Relaxed structures from a DFT study of Be on Cd's site in CdS (P63mc)

They can include metastable forms and reference structures, such as a clean host or a free molecule. Learned potentials proposed many of the starting structures, and made any amorphous part.

A periodic cell (BeCd23S24), relaxed in r2SCAN+rVV10:
48
Lattice="8.2872 0 -6.7361 -4.1436 7.1769 -6.7361 4.1436 7.1769 6.7361" pbc="T T T"
Cd 4.157 4.795 -10.113
S 4.119 4.791 -7.566
S 6.196 8.332 -7.612
S 2.027 8.411 -7.609
Cd 6.254 5.904 -6.77
Cd 4.233 2.404 -6.7
Be 8.276 2.404 -6.709
Cd 2.041 6.008 -6.738
Cd -2.132 6.065 -6.71
Cd 8.269 9.541 -6.741
Cd 4.135 9.572 -6.738
S 8.298 2.409 -4.517
S 4.126 2.398 -4.152
S -2.03 5.981 -4.16
S 2.047 5.981 -4.183
S 6.231 5.995 -4.221
S 0.005 9.588 -4.221
S 4.157 9.586 -4.192
S 8.335 9.567 -4.186
S 6.235 13.182 -4.22
Cd 6.274 1.245 -3.437
Cd 8.299 4.742 -3.438
Cd 4.153 4.817 -3.376
Cd -2.11 8.416 -3.442
Cd 2.072 8.38 -3.368
Cd 6.249 8.388 -3.366
Cd 4.162 11.996 -3.365
Cd 2.032 1.234 -3.26
Cd 0.019 4.734 -3.269
S 8.328 4.805 -0.873
S 4.152 4.811 -0.828
S 2.05 8.308 -0.824
S 6.274 8.406 -0.823
S 0 11.951 -0.83
S 4.087 12.005 -0.822
S 1.781 1.354 -0.7
S 0.004 4.466 -0.705
S 10.631 8.554 -0.699
Cd 4.044 2.403 -0.033
Cd 2.024 5.896 0.036
Cd 6.246 5.999 -0.002
Cd 10.399 6.066 -0.034
Cd 4.131 9.568 -0.044
S 4.158 9.579 2.499
S 2.082 6.025 2.583
S 6.234 6.035 2.553
Cd 4.171 4.802 3.359
Cd 2.134 8.422 3.471

A periodic cell (BeCd23S24, charge +2), relaxed in r2SCAN+rVV10:
48
Lattice="8.2872 0 -6.7361 -4.1436 7.1769 -6.7361 4.1436 7.1769 6.7361" pbc="T T T"
Cd 6.146 8.425 -10.195
S 6.229 8.302 -7.65
S 2.188 8.391 -7.704
S 4.12 4.819 -7.557
Cd 6.247 5.932 -6.732
Cd 2.034 6.056 -6.721
Cd 8.279 9.41 -6.67
Cd 4.257 9.585 -6.745
Cd 6.316 13.025 -6.734
Be 8.286 2.661 -6.553
Cd 0.521 9.829 -6.623
Cd 3.621 2.69 -6.439
S 8.305 2.507 -4.475
S 2.049 5.983 -4.189
S 6.217 6.01 -4.206
S 0.012 9.531 -4.234
S 4.142 9.615 -4.211
S 6.247 13.191 -4.23
S -2.063 5.997 -4.136
S 8.356 9.546 -4.125
S 4.084 2.38 -4.029
Cd 6.312 1.251 -3.529
Cd 8.279 4.823 -3.377
Cd 4.148 4.852 -3.37
Cd 6.221 8.408 -3.413
Cd 0.028 11.918 -3.373
Cd 4.167 12.015 -3.387
Cd 8.285 11.955 -3.366
Cd 0.009 4.801 -3.259
Cd 2.105 8.364 -3.349
S 11.365 8.273 -0.878
S 6.17 8.398 -0.865
S 4.091 12.077 -0.851
S 1.045 1.079 -0.848
S 8.311 4.834 -0.84
S 4.147 4.853 -0.835
S 2.042 8.25 -0.826
S 0.009 11.767 -0.847
S -0.005 4.538 -0.703
Cd 4.036 9.624 -0.151
Cd 6.244 6.037 0.023
Cd 2.023 5.885 0.09
Cd 1.954 13.01 0.106
S 4.171 9.697 2.392
S 2.106 5.992 2.615
S 6.209 6.005 2.556
Cd 2.217 8.414 3.265
Cd 6.065 8.379 3.343

A periodic cell (BeCd47S48), relaxed in r2SCAN+rVV10 with forces of up to 0.12 eV/Å left:
96
Lattice="0 0 13.4722 12.4308 7.1769 0 0 14.3539 0" pbc="T T T"
Cd 2.007 5.865 0.01
Cd 6.218 5.983 -0.001
Cd 8.395 9.572 0.009
Be 12.417 9.565 0.01
Cd 1.99 13.249 0.007
Cd 6.183 13.16 -0.001
Cd 12.419 16.717 -0.001
S 12.426 9.567 2.192
S 4.132 2.391 2.527
S 2.071 5.969 2.545
S 6.217 5.98 2.545
S 10.362 5.988 2.527
S 4.14 9.567 2.542
S 8.291 9.573 2.545
S 10.36 13.145 2.527
S 2.059 13.158 2.543
S 6.209 13.157 2.545
S 8.286 16.743 2.531
S 12.425 16.742 2.545
Cd 2.006 1.232 3.27
Cd 10.422 8.408 3.274
Cd 12.426 11.885 3.274
Cd 4.15 4.775 3.38
Cd 2.067 8.366 3.381
Cd 6.217 8.374 3.382
Cd 4.133 11.964 3.38
Cd 8.286 11.97 3.38
Cd 10.354 15.531 3.368
Cd 6.203 15.556 3.368
Cd 8.3 19.141 3.369
Cd 12.417 19.135 3.379
S 2.051 1.206 5.82
S 10.378 8.382 5.824
S 12.427 11.936 5.824
S 4.139 4.775 5.925
S 2.071 8.358 5.926
S 6.222 8.38 5.928
S 4.126 11.964 5.926
S 8.291 11.961 5.926
S 10.354 15.528 5.915
S 6.198 15.557 5.915
S 8.301 19.143 5.915
S 12.422 19.141 5.925
Cd 0 2.389 6.699
Cd 2.044 5.953 6.744
Cd 6.218 5.978 6.743
Cd 8.32 9.557 6.745
Cd 2.058 13.191 6.745
Cd 6.209 13.159 6.743
Cd 8.284 16.743 6.739
Cd 12.424 16.74 6.743
Cd 4.106 2.375 6.751
Cd 10.362 6.017 6.751
Cd 4.14 9.568 6.76
Cd 10.386 13.131 6.752
S 0 2.387 9.222
S 2.027 5.953 9.296
S 6.212 5.98 9.286
S 10.357 6.032 9.304
S 8.328 9.54 9.296
S 0 9.566 9.285
S 4.14 9.566 9.306
S 10.401 13.125 9.305
S 2.07 13.202 9.296
S 6.213 13.151 9.285
S 4.097 16.717 9.305
S 8.287 16.741 9.284
Cd 4.131 4.778 10.093
Cd 8.297 4.79 10.108
Cd 2.066 8.351 10.124
Cd 6.231 8.378 10.122
Cd 8.293 11.949 10.093
Cd 4.127 11.969 10.122
Cd 10.36 15.53 10.109
Cd 6.201 15.551 10.11
Cd 12.429 19.147 10.092
Cd 2.007 1.222 10.213
Cd 0.005 4.708 10.21
Cd 10.418 8.413 10.213
S 4.141 4.784 12.631
S 8.258 11.962 12.631
S 12.42 19.114 12.63
S 8.334 4.823 12.655
S 2.055 8.291 12.668
S 6.274 8.398 12.667
S 4.066 11.997 12.666
S 10.354 15.467 12.655
S 6.139 15.572 12.655
S 1.773 1.351 12.757
S 10.636 8.539 12.76
S 12.424 11.621 12.758
Cd 4.014 2.389 13.455
Cd 10.412 6.074 13.455
Cd 4.133 9.562 13.463
Cd 10.399 13.042 13.454
Cd 8.277 16.74 13.452

A periodic cell (BeCd47S48, charge +2), relaxed in r2SCAN+rVV10:
96
Lattice="0 0 13.4722 12.4308 7.1769 0 0 14.3539 0" pbc="T T T"
Cd 2.046 5.888 0.036
Cd 6.211 6.011 0.028
Cd 1.931 12.989 0.018
Cd 10.372 13.054 0.04
Cd 6.208 13.173 0.032
Cd 12.419 16.587 0.027
Cd 10.482 20.167 0.019
Cd 7.804 9.826 0.181
Be 12.424 9.815 0.179
Cd 4.634 17.022 0.188
S 12.417 9.653 2.241
S 2.097 5.98 2.548
S 4.16 9.578 2.512
S 2.042 13.153 2.513
S 10.311 13.152 2.549
S 12.422 16.72 2.547
S 8.259 16.754 2.508
S 10.375 20.329 2.513
S 6.189 5.969 2.553
S 8.279 9.549 2.575
S 6.225 13.146 2.555
S 4.134 16.733 2.574
Cd 1.976 1.212 3.24
Cd 10.432 8.384 3.258
Cd 12.421 12.002 3.302
Cd 8.283 4.787 3.359
Cd 6.185 8.346 3.434
Cd 2.091 8.383 3.369
Cd 4.132 11.966 3.361
Cd 6.231 15.528 3.423
Cd 10.323 15.554 3.367
Cd 12.424 19.104 3.394
Cd 4.13 4.782 3.454
Cd 8.277 11.951 3.458
S 2.047 1.187 5.786
S 10.361 8.359 5.799
S 12.418 11.974 5.827
S 2.082 8.344 5.9
S 4.121 11.961 5.892
S 10.324 15.52 5.899
S 6.198 15.55 5.948
S 8.287 19.136 5.891
S 12.418 19.115 5.916
S 4.123 4.754 5.973
S 6.209 8.373 5.957
S 8.282 11.929 5.977
Cd 12.421 9.583 6.591
Cd 6.217 5.961 6.727
Cd 10.353 5.987 6.711
Cd 4.116 9.58 6.746
Cd 6.19 13.144 6.729
Cd 2.053 13.171 6.697
Cd 12.418 16.696 6.679
Cd 8.286 16.753 6.741
Cd 2.033 5.962 6.753
Cd 8.32 9.522 6.761
Cd 10.374 13.139 6.755
Cd 4.088 16.698 6.753
S 12.425 9.648 9.122
S 12.427 16.678 9.219
S 2.032 5.942 9.3
S 6.217 5.954 9.27
S 8.345 9.501 9.329
S 4.124 9.579 9.284
S 6.206 13.132 9.271
S 10.391 13.12 9.299
S 2.06 13.156 9.257
S 4.081 16.678 9.322
S 8.296 16.752 9.284
S 10.361 20.328 9.264
Cd 1.943 1.194 9.992
Cd 4.133 4.757 10.012
Cd 6.196 8.358 10.022
Cd 10.48 8.366 10
Cd -0.001 11.888 9.98
Cd 8.289 11.936 10.012
Cd 6.227 15.533 10.035
Cd 8.287 4.785 10.114
Cd 2.066 8.346 10.088
Cd 4.131 11.967 10.112
Cd 10.357 15.525 10.088
Cd 12.427 11.928 10.213
S 12.422 18.93 12.53
S 1.042 1.07 12.579
S 4.145 4.81 12.578
S 2.057 8.261 12.627
S 11.363 8.252 12.579
S 6.147 8.365 12.585
S 8.274 11.977 12.579
S 10.359 15.427 12.626
S 6.269 15.533 12.594
S 8.313 4.835 12.658
S 4.1 12.015 12.656
S 12.427 11.686 12.778
Cd 8.371 16.745 13.444
Cd 4.049 9.572 13.451

A periodic cell (BeCd23S24, charge +2), relaxed in HSE06:
48
Lattice="8.2872 0 -6.7361 -4.1436 7.1769 -6.7361 4.1436 7.1769 6.7361" pbc="T T T"
Cd 6.157 8.42 -10.195
S 2.185 8.392 -7.692
S 4.113 4.815 -7.551
S 6.226 8.309 -7.64
Cd 6.239 5.93 -6.729
Cd 2.031 6.052 -6.722
Cd 8.285 9.422 -6.679
Cd 4.25 9.588 -6.738
Cd 6.319 13.017 -6.73
Be 8.287 2.663 -6.552
Cd 0.524 9.832 -6.622
Cd 3.616 2.689 -6.446
S 8.303 2.504 -4.478
S 2.052 5.983 -4.192
S 6.213 6.011 -4.203
S 0.019 9.539 -4.239
S 4.144 9.611 -4.204
S 6.248 13.186 -4.229
S -2.066 5.99 -4.14
S 8.353 9.543 -4.134
S 4.077 2.387 -4.044
Cd 6.3 1.247 -3.523
Cd 8.279 4.829 -3.378
Cd 4.146 4.854 -3.363
Cd 2.101 8.362 -3.351
Cd 6.222 8.406 -3.404
Cd 0.027 11.92 -3.373
Cd 8.284 11.949 -3.362
Cd 4.161 12.015 -3.391
Cd 0.011 4.797 -3.267
S 1.043 1.084 -0.853
S 11.372 8.276 -0.882
S 6.17 8.399 -0.856
S 4.091 12.067 -0.855
S 4.155 4.849 -0.828
S 8.312 4.836 -0.838
S 2.049 8.261 -0.827
S 0.013 11.781 -0.849
S -0.001 4.536 -0.699
Cd 4.044 9.622 -0.138
Cd 6.243 6.04 0.025
Cd 2.033 5.891 0.088
Cd 1.96 13.003 0.104
S 4.168 9.688 2.403
S 2.107 5.992 2.611
S 6.204 6.004 2.554
Cd 2.213 8.413 3.253
Cd 6.066 8.377 3.33

A periodic cell (BeCd23S24), relaxed in HSE06:
48
Lattice="8.2872 0 -6.7361 -4.1436 7.1769 -6.7361 4.1436 7.1769 6.7361" pbc="T T T"
Cd 4.157 4.795 -10.113
S 4.119 4.791 -7.566
S 6.196 8.332 -7.612
S 2.027 8.411 -7.609
Cd 6.254 5.904 -6.77
Cd 4.233 2.404 -6.7
Be 8.276 2.404 -6.709
Cd 2.041 6.008 -6.738
Cd -2.132 6.065 -6.71
Cd 8.269 9.541 -6.741
Cd 4.135 9.572 -6.738
S 8.298 2.409 -4.517
S 4.126 2.398 -4.152
S -2.03 5.981 -4.16
S 2.047 5.981 -4.183
S 6.231 5.995 -4.221
S 0.005 9.588 -4.221
S 4.157 9.586 -4.192
S 8.335 9.567 -4.186
S 6.235 13.182 -4.22
Cd 6.274 1.245 -3.437
Cd 8.299 4.742 -3.438
Cd 4.153 4.817 -3.376
Cd -2.11 8.416 -3.442
Cd 2.072 8.38 -3.368
Cd 6.249 8.388 -3.366
Cd 4.162 11.996 -3.365
Cd 2.032 1.234 -3.26
Cd 0.019 4.734 -3.269
S 8.328 4.805 -0.873
S 4.152 4.811 -0.828
S 2.05 8.308 -0.824
S 6.274 8.406 -0.823
S 0 11.951 -0.83
S 4.087 12.005 -0.822
S 1.781 1.354 -0.7
S 0.004 4.466 -0.705
S 10.631 8.554 -0.699
Cd 4.044 2.403 -0.033
Cd 2.024 5.896 0.036
Cd 6.246 5.999 -0.002
Cd 10.399 6.066 -0.034
Cd 4.131 9.568 -0.044
S 4.158 9.579 2.499
S 2.082 6.025 2.583
S 6.234 6.035 2.553
Cd 4.171 4.802 3.359
Cd 2.134 8.422 3.471

A periodic cell (BeCd23S24, charge +2), relaxed in DD-RSH-CAM:
48
Lattice="8.2872 0 -6.7361 -4.1436 7.1769 -6.7361 4.1436 7.1769 6.7361" pbc="T T T"
Cd 6.156 8.421 -10.196
S 2.187 8.394 -7.695
S 4.113 4.814 -7.551
S 6.227 8.307 -7.642
Cd 6.24 5.928 -6.73
Cd 2.032 6.055 -6.723
Cd 8.284 9.421 -6.678
Cd 4.252 9.587 -6.738
Cd 6.319 13.021 -6.733
Cd 0.512 9.826 -6.628
Be 8.288 2.665 -6.55
Cd 3.626 2.684 -6.446
S 8.302 2.504 -4.48
S 2.052 5.981 -4.193
S 6.213 6.011 -4.204
S 0.017 9.537 -4.241
S 4.141 9.612 -4.203
S 6.248 13.186 -4.231
S -2.066 5.99 -4.139
S 8.354 9.543 -4.132
S 4.078 2.385 -4.04
Cd 6.3 1.247 -3.524
Cd 8.279 4.829 -3.378
Cd 4.146 4.853 -3.362
Cd 2.099 8.36 -3.35
Cd 6.221 8.406 -3.404
Cd 0.027 11.918 -3.373
Cd 8.283 11.949 -3.362
Cd 4.161 12.017 -3.392
Cd 0.011 4.796 -3.268
S 11.376 8.279 -0.88
S 6.171 8.401 -0.857
S 4.091 12.07 -0.855
S 1.038 1.086 -0.85
S 4.155 4.849 -0.828
S 8.311 4.836 -0.837
S 2.047 8.257 -0.825
S 0.014 11.78 -0.848
S 0 4.533 -0.699
Cd 4.043 9.622 -0.142
Cd 6.242 6.043 0.024
Cd 2.033 5.888 0.091
Cd 1.96 13.008 0.103
S 4.171 9.689 2.398
S 2.107 5.994 2.615
S 6.204 6.005 2.555
Cd 2.216 8.415 3.256
Cd 6.065 8.378 3.334

A periodic cell (BeCd23S24), relaxed in DD-RSH-CAM with forces of up to 0.14 eV/Å left:
48
Lattice="8.2872 0 -6.7361 -4.1436 7.1769 -6.7361 4.1436 7.1769 6.7361" pbc="T T T"
Cd 4.157 4.795 -10.113
S 4.119 4.791 -7.566
S 6.196 8.332 -7.612
S 2.027 8.411 -7.609
Cd 6.254 5.904 -6.77
Cd 4.233 2.404 -6.7
Be 8.276 2.404 -6.709
Cd 2.041 6.008 -6.738
Cd -2.132 6.065 -6.71
Cd 8.269 9.541 -6.741
Cd 4.135 9.572 -6.738
S 8.298 2.409 -4.517
S 4.126 2.398 -4.152
S -2.03 5.981 -4.16
S 2.047 5.981 -4.183
S 6.231 5.995 -4.221
S 0.005 9.588 -4.221
S 4.157 9.586 -4.192
S 8.335 9.567 -4.186
S 6.235 13.182 -4.22
Cd 6.274 1.245 -3.437
Cd 8.299 4.742 -3.438
Cd 4.153 4.817 -3.376
Cd -2.11 8.416 -3.442
Cd 2.072 8.38 -3.368
Cd 6.249 8.388 -3.366
Cd 4.162 11.996 -3.365
Cd 2.032 1.234 -3.26
Cd 0.019 4.734 -3.269
S 8.328 4.805 -0.873
S 4.152 4.811 -0.828
S 2.05 8.308 -0.824
S 6.274 8.406 -0.823
S 0 11.951 -0.83
S 4.087 12.005 -0.822
S 1.781 1.354 -0.7
S 0.004 4.466 -0.705
S 10.631 8.554 -0.699
Cd 4.044 2.403 -0.033
Cd 2.024 5.896 0.036
Cd 6.246 5.999 -0.002
Cd 10.399 6.066 -0.034
Cd 4.131 9.568 -0.044
S 4.158 9.579 2.499
S 2.082 6.025 2.583
S 6.234 6.035 2.553
Cd 4.171 4.802 3.359
Cd 2.134 8.422 3.471
